Computed values

When unstrained GeO2 (rutile, P42/mnm) is measured, the band gap is 4.68 eV. HSE06 gives rutile GeO2 [P42/mnm] (+1.6% uniaxial strain along [001], other dimensions held) a computed smallest direct gap of 3.377 eV.

In experiments on unstrained NbRu2Al (Fm-3m), the volume is 14.43 Å³/atom (diffraction). SevenNet-0 (machine-learned potential) predicts that L21 NbRu₂Al (+1% strain applied along the [111] axis) has a volume of 15 Å³ per atom.

r2SCAN gives In₄Br₃Cl [Cm, #8] a formation energy of -0.9 eV per atom.

HSE06 gives Co₂SnGe₂ [P3̄m1, #164] a computed band gap of 0.0 eV.